Compound; Space group; Case; Theory; Remark; Result; expt.
HfMoO5; Pm; -; PET-OMat-S+D3(BJ) (machine-learned potential); -; wavenumber of the lowest-lying optical phonon at the Brillouin zone centre (negative if imaginary) -205.7 cm-1; -
PtSe₂; #164; same cell size and shape as PtS₂; PBE+D3(BJ); -; wavenumber of the lowest-lying optical phonon at the Brillouin zone centre (negative if imaginary) 170.2 cm-1; -
beta-SrSi2; I41/amd; -3% biaxial strain in the (110) plane; DFT (PBE); -; average volume per atom 22.0 Å³/atom; unstrained SrSi2 (I41/amd): volume = 22.63 Å³/atom (diffraction)
GeSi₃; #63; -; GFN1-xTB (tight binding); -; "Voigt–Reuss–Hill shear modulus 42.38 GPa; Young's modulus (Voigt–Reuss–Hill average) 108.2 GPa; Poisson's ratio (Hill) 0.276; estimated Vickers hardness (empirical correlation) 6.400 GPa; longitudinal acoustic velocity (polycrystalline average) 6.893 km/s; transverse sound velocity v_t of the polycrystalline aggregate 3.833 km/s"; -
YSc₂In₂N₅; #160; biaxial ε_∥ = -1%, (0001) plane; PET-MAD-S 1.6 (machine-learned potential); -; average volume per atom 12.3 Å³/atom; -
CoPtNi; #44; -; r2SCAN meta-GGA; -; net spin moment 1.01 μB per atom; -
AlSb; #59; (100)-plane biaxial strain: +1.6%, cell clamped out of plane; r2SCAN meta-GGA; "doubtful; without LO-TO splitting"; highest optical phonon frequency at Γ 178 cm-1; unstrained AlSb (F-43m): highest zone-centre phonon = 319 cm⁻¹ (infrared reststrahlen reflectivity)
Al₃As₂Sb; #156; biaxial ε_∥ = +1.5%, (101̄0) plane; PET-OMat-S (machine-learned potential); -; wavenumber of the lowest-lying optical phonon at the Brillouin zone centre (negative if imaginary) 52.59 cm-1; -